DFT results

[HSE06] BaSr3Ir2O9 (P-3m1): calculated band gap = 0.00 eV
[MS0] MoPd12Sn3 (P4/mmm), point defect Sb_Sn (site 1 of 2), 1 out of 6: density of states within about 0.4 eV of the Fermi level = 0.468 states/eV per atom, spin polarisation near the Fermi level = 21.29 %, net spin moment of the cell = 2.739 μB, largest spin moment on one atom = 1.128 μB
[PBEsol] HfNb2B4 (Immm), (010) surface, 8.3 Å film: surface energy = 4.21 J/m2
[r2SCAN+D3(BJ)] Cd3Zn5S4Se4 (P3m1), neutral point defect Zn_i, vs. pure elements, 48 atoms/cell (remark: doubtful: it includes the strain energy of another functional's geometry): defect formation energy = 1.93 eV
[HSE12] Fe2BiSbO8 (Immm) (remark: not the ground state; doubtful): calculated band gap = 2.32 eV
[PBEsol] Ca6PtO8 (Fm-3m), point defect F_O (6-fold site), 1 out of 32: substitution energy = 0.28 eV
[PBEsol] LaAg2Al3 (P6/mmm), point defect Hf_La, 1 out of 9: density of states within about 0.4 eV of the Fermi level = 0.319 states/eV per atom
[PBEsol] Pd2Ni2GeTi (P4mm) (remark: doubtful: the average over energy may be far from the value at the Fermi level itself, and can even change the other way): density of states within about 0.4 eV of the Fermi level = 0.541 states/eV per atom
[SOGGA] Rh7Co2 (P-31m), neutral point defect V_Rh (next to 2 Co and 10 Rh), 27-atom cell, Rh-rich growth conditions (remark: not the ground state; doubtful: it includes the strain energy of another functional's geometry): defect formation energy = 2.66 eV
[DD-r2SCANH] BaZrO3 (I4/mcm), V substituting for Zr, 1 in 8 (remark: doubtful): calculated widest gap near the Fermi level = 3.954 eV; vs experimental value: undoped BaZrO3 (Pm-3m): band gap 4.93 eV (powder, diffuse reflectance)
[r2SCAN+D3(BJ)] NbPtS4 (P-3m1): lattice constant a = 3.461 Å, lattice constant c = 11.16 Å
[PBEsol] Heusler NbCo2Al, point defect Cu_Co, Cu doping level: 12.5%: density of states within about 0.4 eV of the Fermi level = 0.543 states/eV per atom, spin polarisation near the Fermi level = 0.07 %, net spin moment of the cell = 6.539 μB, largest spin moment on one atom = 1.119 μB
[PBEsol] Mg2HfGa5 (I4/mmm) (remark: without LO-TO splitting): top optical phonon = 325 cm-1
[HSE06] MgTi4InN2 (P-6m2): calculated band gap = 0.00 eV
[PBEsol] Sc4Rh2CoPd (R-3m): lowest optical phonon at the zone centre (negative if imaginary) = 106.2 cm⁻¹
[HSE06] InSb2S4F, point defect As_Sb (5-fold site) in a sheet, 1 out of 8: lattice constant a = 3.839 Å, lattice constant b = 16.91 Å, height between the outermost atoms = 4.862 Å, mean distance from the doped site to its 5 nearest neighbours = 2.638 Å, change in area per atom = 1.214 %